Simulation summary

| Formula | Symmetry | System | Method | Remark | Magnetic moment per atom [Bohr magnetons per atom] | experimental value |
|---|---|---|---|---|---|---|
| MnIr2Al3 | P4/mmm | -1.2% biaxial strain in the (110) plane | rMS-RPBEl | - | 0.27 | - |
| Mo1 S2 Sn1 Te2 | P3̄m1 | with the lattice vectors of ZrSnS₂Te₂ | DFT-PBEsol | - | 0.35 | - |
| UMn2Ge2 | I4/mmm | +2.4% biaxial strain in the (001) plane | HLE17 | doubtful | 0.79 | unstrained UMn2Ge2 (I4/mmm): saturation moment per atom 1.23 μB (single crystal, pulsed-field magnetisation along the easy c axis) |
| VMo2S4Te2 | P3m1 | on the lattice of WMo2S4Te2 | HLE17 | - | 0.13 | - |
| Ni4 Pt1 | I4/m | (001) biaxial strain, ε = +0.8% | v2-sregTM | - | 0.62 | - |
| Fe2 Hf1 Mg4 Rh8 Zr1 | I4/mmm | - | DFT (LDA) | - | 0.53 | - |
| Ca2CuAgCoO2S2 | I-4m2 | - | DFT (LDA) | - | 0.20 | - |
| Ni1 Rh3 | R3̄m | with the lattice vectors of Co₃Ni | TM | - | 0.09 | - |